DFT results

compound  symmetry  system  experimental value  functional  result
cubic LaH₂  -  -  -  DFT-LDA  DOS within ~0.2 eV of E_F 0.333 states/eV per atom; mean carrier speed at the Fermi energy 4.898 10⁵ m/s
GaLiO₂  P4₁2₁2  -  -  GGA-PBEsol  compression modulus 88 GPa
In₆S₇  P2₁/m  external pressure of 6 GPa  In6S7 (P21/m): a = 9.09, b = 3.887 Å (crystal structure determination, on the paper's own axes)  GGA-PBEsol  length of lattice vector a 8.831 Å; lattice parameter b 3.772 Å; lattice parameter c 16.25 Å; mass density 5.715 g/cm3; average distance from each atom to its closest neighbor 2.561 Å
TlGaSeTe  R3m  -  -  optB88-vdW  ΔE_f -0.2 eV atom⁻¹
ferroelectric LiNbO3  R3c  -  volume 10.55 Å³/atom (diffraction)  GGA-PBEsol  cell volume per atom 11 Å^3/atom
Al₂NiRu  P4/mmm  uniaxial strain ∥ [100]: -0.5%  -  GGA-PBEsol  lowest zone-center optical phonon frequency (negative if imaginary) 167.6 1/cm
YGe₂SbTe₅  P3m1  external pressure of 1 GPa  -  rev-vdW-DF2  cell volume per atom 30 Å^3/atom
ordered AlP₀.₅As₀.₅  R3m  -  -  PET-MAD-S 1.6 (machine-learned potential)  cell volume per atom 22 Å^3/atom